Simulation summary

[DFT-r2SCAN] monoclinic CuIn2O4W in No. 14: density = 7.84 g/cm³, energy above competing phases = 196 meV/atom, cohesive energy = 4.89 eV/atom, states at Fermi level = 0.21 per eV per atom
[DFT-r2SCAN] hexagonal CoYZn4 in No. 187: volume = 15.9 Å³ per atom
[DFT-r2SCAN] orthorhombic In7Si2 in No. 63: density = 6.30 g/cm³, cohesive energy = 2.87 eV/atom, states at Fermi level = 0.36 per eV per atom
[r2SCAN+rVV10] monoclinic S3Ti2 in No. 12: density = 3.69 g/cm³, cohesive energy = 5.48 eV/atom, states at Fermi level = 0.485 per eV per atom [observed: S3Ti2 (phase not stated): density = 3.58 g/cm³]
[DFT-r2SCAN] hexagonal Fe3Lu2Ru in No. 194: energy of formation = -0.18 eV per atom
[DFT-r2SCAN] tetragonal HfNb2S in No. 129: volume = 18.4 Å³ per atom
[r2SCAN+rVV10] rhombohedral Ag2Ba4Bi2PbSe2Te4 in No. 166: net moment = 0.00 μB per atom
[r2SCAN+rVV10] monoclinic O7W2Zr in No. 14: net moment = 0.00 μB per atom
[DFT-HSE06] monoclinic Fe2GaO6Rb3 in No. 4: computed band gap = 4.51 eV
[G₀W₀@HSE06 with spin-orbit coupling] rhombohedral Hg2Li2Te3 in No. 166, start: HSE06: margin of the class by G0W0 = 0.38 eV, inversion energy by G0W0 (negative if inverted) = 0.38 eV, lasting inversion energy by G0W0 = 0.38 eV
[r2SCAN+rVV10] cubic ReSTe in No. 216: volume = 21.3 Å³ per atom [observed: volume = 21.19 Å³/atom (diffraction)]
[DFT-r2SCAN] In4B in R-3m: net moment = 0.00 μB per atom
[DFT-r2SCAN] C14 Laves phase Fe2Nb: bulk modulus = 174 GPa
[DFT-r2SCAN] monoclinic Au2BiSi3 in No. 12: energy of formation = 0.04 eV per atom
[DFT-r2SCAN] tetragonal NiSn6V2 in No. 140: energy of formation = -0.02 eV per atom
[DFT-PBEsol] rhombohedral C3Mn2V2 in No. 166, (0001) face: work function = 4.72 eV
[DFT-r2SCAN] tetragonal Co2GeS4 in No. 121: energy of formation = -0.47 eV per atom
[DFT-r2SCAN] orthorhombic Ba2O5Rh in No. 62: twist of the spin spiral = 269 ° per nm, period of the spin spiral = 13 Å, angle from collinear of the spiral's nearest spins that turn = 77 °
[DFT-r2SCAN] trigonal AlMg3Mo6N12Ni in No. 149, (10-13) face: surface energy = 2.43 J/m²
[r2SCAN+rVV10] orthorhombic As2CdSr2 in No. 36: volume = 28.5 Å³ per atom [observed: volume = 28.52 Å³/atom (150 K, diffraction)]
[DFT-r2SCAN] rhombohedral C2HfTi2 in No. 166, (0001) face: surface energy = 1.79 J/m²
[r2SCAN+U] cubic CuFeO2 in No. 199: density = 3.75 g/cm³, energy above competing phases = 242 meV/atom [observed: CuFeO2 (delafossite, R-3m): density = 5.41 g/cm³]
[r2SCAN+rVV10] Sr3MgAs6O18I2 in R3: energy of formation = -1.94 eV per atom
[DFT-r2SCAN] La2PtGe2 in P41212: energy of formation = -1.08 eV per atom
[r2SCAN+U] NaCuO2 in Fd-3m: largest atomic moment = 0.95 μB, magnetisation = 0.59 T, lead of parallel spins over the best other order = 31 meV per magnetic atom
[DFT-PBEsol] IrOs2O6 in P42/mnm: net moment = 0.00 μB per atom
[DFT-r2SCAN] Mg3N2 in R-3c, no spin: volume = 12.0 Å³ per atom
[DFT-r2SCAN] Ni5Si11 in Im-3m, no spin: energy of formation = -0.29 eV per atom
[r2SCAN+U] SrNiO2 in Cmcm, (111) surface, no spin: surface energy = 1.06 J/m²
[r2SCAN+U] orthorhombic BiCoO6SbSr in No. 40: computed least direct gap = 2.94 eV
[DFT-r2SCAN] orthorhombic BOV3 in No. 63: volume = 9.9 Å³ per atom
[the learned potential PET-MAD, at its own relaxed structure and not DFT's] monoclinic Ba2GeO4 in No. 12: volume in a learned potential, at its own relaxed structure = 17.20 Å³ per atom, formation energy in a learned potential, at its own relaxed structures = -2.711 eV per atom, energy above rivals in a learned potential, at its own relaxed structures = 27 meV per atom